Formula & Symmetry & System & Functional & Remark & Result & measured \\
\hline
K3Au2I & P4/mmm & - & rSCAN & - & calculated band-gap energy 0.6 eV & - \\
VAu3 & P4/mmm & - & DFT-PBEsol & not the ground state; doubtful; without LO-TO splitting & highest Γ-point phonon frequency 248 cm-1 & - \\
KRbGa$_{2}$Te$_{4}$ & I422 & - & DFT (r2SCAN) & - & E$_{f}$ -0.8 eV/atom & - \\
MgYAu$_{4}$ & F$\bar{4}$3m & - & DFT (r2SCAN) & - & lowest optical-branch frequency at the BZ center (negative for an imaginary mode) -32.24 cm-1 & - \\
Ag$_{2}$Si & R$\bar{3}$m & - & HISS & - & calculated band-gap energy 0.0 eV & - \\
Cu$_{2}$In & C2/c & (010) biaxial strain, ε = +2.4% & hybrid DFT (HSE06) & - & volume per atom 16 Å³ per atom & - \\
MgCdHg2Se4 & I-42m & -0.8% uniaxial strain along [100] & PET-OMAD-S+D3(BJ) (machine-learned potential) & - & ΔE vs. the undeformed cell 0.089 meV per atom; uniaxial stress σ (positive in tension) -0.141 GPa & - \\
BaGeF6 & #225 & on the lattice of BaSnF6 & DFT-PBEsol & without LO-TO splitting & highest Γ-point phonon frequency 567 cm-1 & - \\
Ca$_{6}$Pd$_{2}$SbAu$_{3}$ & Immm & - & OFR2 & - & E$_{f}$ -0.7 eV/atom & - \\
GdSnAl$_{3}$ & I4mm & lattice parameters set to GdGaAl$_{3}$ values & DFT (r2SCAN) & - & lowest optical-branch frequency at the BZ center (negative for an imaginary mode) 72.33 cm-1 & - \\
Ba$_{2}$MgF$_{6}$ & I4/mmm & - & hybrid DFT (HSE06) & - & calculated E$_{g}$^dir 9.046 eV & - \\
Ba$_{2}$Au & R$\bar{3}$m & lattice parameters set to Ba$_{2}$Pt values & hybrid DFT (HSE06) & - & calculated band-gap energy 0.0 eV & - \\
MgLaPt & P4/nmm & - & hybrid DFT (HSE06) & - & calculated band-gap energy 0.0 eV & - \\
Ru3CuAl2 & P4/mmm & - & DFT-PBEsol & - & average DOS within approximately ±0.2 eV of the Fermi level 1.121 states/eV per atom; Hill-averaged shear modulus G$_{H}$ 107.3 GPa; polycrystalline Young's modulus (Hill) 278.0 GPa; elastic stiffness coefficient c$_{11}$ 312.7 GPa; elastic stiffness coefficient c$_{12}$ 181.1 GPa; elastic stiffness coefficient c$_{13}$ 187.0 GPa & - \\
In$_{2}$Si$_{2}$O$_{7}$ & C2/m & +1% uniaxial deformation along [001] & SOGGA & - & volume per atom 12 Å³ per atom & unstrained In2Si2O7 (C2/m): volume 11.89 Å³/atom (300 K, diffraction) \\
Cs$_{2}$Ni$_{4}$Se$_{3}$S & Amm2 & - & optB86b-vdW & - & average DOS within approximately ±0.2 eV of the Fermi level 1.173 states/eV per atom & - \\